First-principles data

crystal, space group, system, theory, remark, result, lab value
CsBC4N4, C2/c, "Ge substituting for B, 1 in 4", HSE06, -, energy of substitution 4.70 eV, -
rhombohedral TiSrSb₂, "R3̄m, No. 166", -, r²SCAN-L, -, average DOS within approximately ±0.2 eV of the Fermi level 0.350 states/eV per atom; mean magnitude of the group velocity on the Fermi surface 3.793 10⁵ m/s, -
CsVAsPS7, P1, -, HSE06, -, E_f -0.70 eV per atom, -
monoclinic AuAsO₃, "C2/m, No. 12", "(100) surface, 7.3 Å thick", SevenNet-l3i5 (machine-learned potential), -, specific surface energy 0.49 J/m2, -
hexagonal Zn₂Ca₂SiGe, "P6̄m2, No. 187", -, PBEsol, "doubtful: the average over energy may be far from the value at the Fermi level itself, and can even change the other way", average DOS within approximately ±0.4 eV of the Fermi level 0.255 states/eV per atom, -
rhombohedral BSe, "R3m, No. 160", "2D sheet, thickness of 2 layers", r²SCAN+D3(BJ), -, E_vac − E_CBM 3.00 eV, -
tetragonal Ag₄Pd₂Ca, "I4/mmm, No. 139", "neutral Pd vacancy (V(Pd)), 28-atom supercell, referenced to the pure elements", HSE06, doubtful: it includes the strain energy of another functional's geometry, energy of formation 1.58 eV, -
monoclinic CdMgSeTe, "Cc, No. 9", "neutral Xe at an interstitial site (Xeᵢ), 32 atoms per supercell", DD-RSH-CAM, -, computed largest spacing between adjacent energy levels near the Fermi level 2.236 eV; computed energy gap between occupied and unoccupied states 2.236 eV, -
trigonal NbTi₃Cr₂N₆, "P3m1, No. 156", "Mo incorporated on the Nb sublattice (Mo(Nb)), 1 in every 4 substituted", r2SCAN, -, average DOS within approximately ±0.4 eV of the Fermi level 0.296 states/eV per atom; spin polarization around the Fermi energy -11.62 %; total spin moment per cell 21.37 μB; highest spin moment of any atom 2.500 μB, -
tetragonal RhFe₂Zr₃, "P4/mmm, No. 123", "neutral Rh vacancy (V(Rh)), 24 atoms per supercell", PBEsol, -, average DOS within approximately ±0.4 eV of the Fermi level 0.729 states/eV per atom; spin polarization around the Fermi energy 19.38 %; total spin moment per cell 2.598 μB; highest spin moment of any atom 0.720 μB, -
tetragonal AlZn₅Ag₄, "P4/mmm, No. 123", "(101) surface, 11.0 Å thick", AM05, -, average DOS within approximately ±0.2 eV of the Fermi level 0.265 states/eV per atom, -
hexagonal Ni₃Sc₂Si, "P6₃/mmc, No. 194", "neutral Ni vacancy (V(Ni)), 36-atom supercell, referenced to the pure elements", rev-vdW-DF2, doubtful: it includes the strain energy of another functional's geometry, energy of formation 2.38 eV, -
Ca2SnTe3, P-3m1, -, HSE06, -, computed band-gap energy 1.77 eV, -
rhombohedral FeLaO₃, -, -, MS-PBEl, -, E_f -2.38 eV per atom, "FeLaO3 (Pnma): formation enthalpy = -1351 kJ/mol, or -2.801 eV/atom (compiled experimental thermochemistry)"
Co₂IrW, -, "slab cut parallel to the (010) plane, ~9 Å thick ({10-10} of the parent hexagonal lattice), outermost Ir replaced by Rh", SOGGA, -, electron work function 4.86 eV, -
CsBeF3, P212121, -, PET-MAD-S 1.6 (machine-learned potential), doubtful, arithmetic mean of the Voigt and Reuss shear moduli 8.70 GPa; E_Hill 22.92 GPa; ν_H 0.316; longitudinal wave velocity of the polycrystalline aggregate 2.977 km/s; shear sound speed (polycrystalline) 1.543 km/s; Debye characteristic temperature from elastic data 195.9 K, -
trigonal Y₂CF₂, "P3̄m1, No. 164", -, r²SCAN+D3(BJ), -, E_f -2.77 eV per atom, -
orthorhombic Nb₁₂TaSb₃, "Pmmm, No. 47", -, vdW-DF-cx, doubtful: it includes the strain energy of another functional's geometry, E_f -0.24 eV per atom, -
hexagonal Ti₅Ge₃, "P6₃/mcm, No. 193", "W incorporated on the Ti sublattice (W(Ti)) (8-fold site), 1 in every 20 substituted", HSEsol, -, average DOS within approximately ±0.4 eV of the Fermi level 0.431 states/eV per atom, -
trigonal CoOsBaO₆, "P312, No. 149", "(112̄0) surface, 5.1 Å thick", r2SCAN, -, nearest-neighbor distance averaged over all atoms 1.874 Å; distance between the top and bottom atomic planes of the slab 6.411 Å; shortest interatomic distance 1.681 Å, -
Ca2Au3Zn4Sn, P-4m2, -, PBEsol, -, average DOS within approximately ±0.4 eV of the Fermi level 0.405 states/eV per atom, -
hexagonal Hf₂As, "P6̄2m, No. 189", "(101̄0) surface, 6.2 Å thick", HSE06, -, computed band-gap energy 0.00 eV, -
BaAg2Al, R-3m, -, PBEsol, -, C13 22.69 GPa; C33 66.87 GPa; C44 10.74 GPa; ν_H 0.313; longitudinal wave velocity of the polycrystalline aggregate 3.450 km/s; shear sound speed (polycrystalline) 1.799 km/s, -
Ag2Cu3, P42/m, "neutral Ag vacancy, 30-atom cell", r2SCAN, -, average DOS within approximately ±0.4 eV of the Fermi level 0.281 states/eV per atom, -